formula & space group & case & measured & theory & result \\
\hline
LiMgH3 & R3c & - & - & r²SCAN+rVV10 & volume 9 Å³ per atom \\
Mn2Co & Imma & - & - & r²SCAN & shear modulus 84 GPa; Young's modulus 204 GPa \\
Nb$_4$CoSi & P4/mcc, tetragonal & (221) surface plane, no spin & - & r²SCAN & surface energy 2.7 J/m² \\
C2ONSF & Pca21 & - & - & r²SCAN+D4 & shear modulus 4 GPa; Young's modulus 12 GPa \\
wurtzite CdO & P63mc & - & CdO (Fm-3m): formation enthalpy -258.4 kJ/mol (298 K, Kubaschewski thermochemical tables) & HSE & energy of formation -1.0 eV per atom \\
Na2H(BH4) & R3m & reaction: release_H2 & - & the RPA on a reaction (on r²SCAN's orbitals) & energy to give off H2 by the RPA 0.55 eV per molecule \\
D0a TiCu$_3$ & - & (021) surface plane & - & r²SCAN & surface energy 1.8 J/m² \\
Sr$_3$RhSn$_3$ & Imm2, orthorhombic & - & - & r²SCAN & ratio of the density of states at the Fermi level to its mean on the fuller side 0.982; mean density of states on the fuller side 0.62 per eV per atom \\
antifluorite K2O & Fm-3m & - & cohesive energy 2.729 eV per atom (experimental atomization energy per formula unit) & diffusion Monte Carlo on cohesion (with LDA's fixed nodes) & cohesive energy by diffusion Monte Carlo 2.72 eV per atom \\
Li$_3$Cu(CO$_3$)(PO$_4$) & P2$_1$/m, monoclinic & - & - & r²SCAN+U & bulk modulus 81 GPa \\
trigonal Te & P3121 & - & bulk modulus 23 GPa (measurement temperature between 1 and 300 K) & r²SCAN+rVV10 & bulk modulus 25 GPa \\
Zn$_2$Sn$_2$As$_3$N & C2, monoclinic & - & - & r²SCAN & density 5.81 g/cm³; energy above competing phases 92 meV/atom; cohesive energy 2.98 eV/atom; states at Fermi level 0.00 per eV per atom \\
Zn$_3$Al$_2$Te$_6$ & R3, rhombohedral & - & - & G0W0@r²SCAN (with r²SCAN's spin-orbit coupling added) & calculated least direct gap by G0W0 with spin-orbit coupling 2.73 eV; calculated excess of the least direct gap over the band gap by G0W0 with spin-orbit coupling 0.04 eV \\
NiRh2Te4 & C2/m & j: 0.0, double counting: fixed, bands: pbesol, kelvin: 600 & - & PBEsol+DMFT at 600 K with J = 0 eV and a fixed double counting, paramagnetic & paramagnet's gap by DMFT 0.0 eV; mass enhancement by DMFT 1.32; electronic heat capacity coefficient γ by DMFT, per formula unit 10.3 mJ/(mol K²); paramagnet's largest lasting local moment along one axis by DMFT 0.19 μB; largest instantaneous local moment along one axis by DMFT 1.09 μB \\
BaV3O8 & P21/m & - & - & r²SCAN+U+rVV10 & net moment 0.0 μB per atom \\
crednerite (CuMnO$_2$) & - & - & volume 11.38 Å³/atom (diffraction) & r²SCAN+U & volume 12 Å³ per atom \\